Calculated properties

## CsKSeF6 in P312, neutral K interstitial, 27-atom cell
HSE results
remark: doubtful: the run may have ended in a false, metastable or unconverged electronic or spin state
calculated widest gap near the Fermi level: 3.614 eV
calculated gap between filled and empty levels: 0.386 eV

## BiInTe3 in P-1, no. 2, neutral vacancy on the bismuth sublattice (VBi), periodic cell with 30 atoms
vdW-DF3-opt1 results
calculated widest gap near the Fermi level: 0.517 eV
calculated gap between filled and empty levels: 0.000 eV

## Al2GeTe in I-42d, no. 122, bismuth on the tellurium site (BiTe), 1/10 substitution
PBEsol+D3 results
calculated widest gap near the Fermi level: 0.934 eV
calculated gap between filled and empty levels: 0.000 eV

## M-type YTaO4
GW (G₀W₀@HSE06) results
calculated widest gap near the Fermi level: 6.367 eV
calculated gap between filled and empty levels: 6.367 eV
experiment: band gap 5.0 eV (transmittance)

## Ga6AlAs7 in Imm2, no. 44
LDA results
calculated widest gap near the Fermi level: 0.451 eV
calculated gap between filled and empty levels: 0.451 eV

## K2LiAs in Cmcm, no. 63, neutral vacancy on the potassium sublattice (VK), periodic cell with 32 atoms
DD-r2SCANH results
calculated widest gap near the Fermi level: 1.108 eV
largest spin moment on one atom: 0.210 μB

## monoclinic ZnP2, aluminum on the zinc site (AlZn) (site 1 of 2), 1/8 substitution
HSE results
calculated widest gap near the Fermi level: 1.273 eV
calculated gap between filled and empty levels: 0.000 eV
experiment: undoped ZnP2 (beta, monoclinic, P21/c): band gap 1.6 eV (exciton optical spectroscopy)

## RbLaTl2I6 in R3, no. 146
HSE results
calculated widest gap near the Fermi level: 3.851 eV
calculated gap between filled and empty levels: 3.851 eV

## α-MoO3, arsenic on the molybdenum site (AsMo), As doping level: 25%
evGW0@r2SCAN results
calculated widest gap near the Fermi level: 1.823 eV
calculated gap between filled and empty levels: 1.823 eV
experiment: undoped MoO3 (Pnma): band gap 2.9 eV (direct)

## RbHSeO4 in P1
WC results
calculated widest gap near the Fermi level: 4.127 eV
calculated gap between filled and empty levels: 4.127 eV

## Sb2SSeI2 in Pm
HSE06+D3(BJ) results
calculated widest gap near the Fermi level: 1.399 eV
calculated gap between filled and empty levels: 1.399 eV

## Y3CuO6 in P-1, no. 2, lutetium on the yttrium site (LuY) (6-fold site), 1/9 substitution
HSE12 results
remark: doubtful
calculated widest gap near the Fermi level: 2.817 eV

## CaWO4 in C2/c, Ta substituting for W, 1 in 4
GGA-PBEsol results
remark: doubtful: it relaxed to a cell whose proportions differ from the given one's by over 8%
calculated widest gap near the Fermi level: 3.869 eV
calculated gap between filled and empty levels: 0.000 eV

## Ga5Al3N8 in R3m, no. 160
GAM results
calculated widest gap near the Fermi level: 2.472 eV
calculated gap between filled and empty levels: 2.472 eV

## double perovskite MgLa2GeO6, neutral magnesium antisite on the lanthanum site (MgLa), periodic cell with 30 atoms
WC results
calculated widest gap near the Fermi level: 4.044 eV
calculated gap between filled and empty levels: 0.000 eV

## orthorhombic dicalcium stannate (Ca$_2$SnO$_4$) in Pbam, orthorhombic, rhenium-for-tin substitution, 1 out of 4
DD-RSH-CAM results
remark: doubtful
calculated widest gap near the Fermi level: 3.880 eV
experiment: undoped Ca2SnO4 (Pbam): band gap 5.05 eV

## NaH3O2 in Pbca, no. 61, neutral vacancy on the sodium sublattice (VNa), periodic cell with 48 atoms
HSE06+D3(BJ) results
calculated widest gap near the Fermi level: 5.197 eV
calculated gap between filled and empty levels: 0.171 eV
net spin moment of the cell: 1 μB

## BaHfN2 in P4/nmm, no. 129
r2SCAN+D3(BJ) results
calculated widest gap near the Fermi level: 1.648 eV
calculated gap between filled and empty levels: 1.648 eV
experiment: band gap 2.17 eV (polycrystal, optical absorption edge)

## BaCaS2 in P6_3/mmc, no. 194, yttrium on the calcium site (YCa), 1/8 substitution
HSE results
remark: doubtful: the k-mesh, or the interpolation on it, may be too coarse
calculated widest gap near the Fermi level: 2.810 eV

## Mg2Zn6S2Te5I in P1, close pair
HISS results
remark: doubtful
calculated widest gap near the Fermi level: 1.804 eV

## Cs2GeP2 in Ibam, neutral Cs interstitial, 30-atom cell
HSE results
calculated widest gap near the Fermi level: 1.782 eV
calculated gap between filled and empty levels: 0.000 eV

## La2W3O12 in C2/c, no. 15
HISS results
calculated widest gap near the Fermi level: 6.192 eV
calculated gap between filled and empty levels: 6.192 eV

## wurtzite-stannite Cu2ZnSnS4, niobium on the tin site (NbSn), 1/4 substitution
GW (G₀W₀@r2SCAN) results
calculated widest gap near the Fermi level: 0.564 eV

## LiAg3I4 in I-42m, no. 121
GFN1-xTB (tight binding) results
calculated widest gap near the Fermi level: 2.915 eV
calculated gap between filled and empty levels: 2.915 eV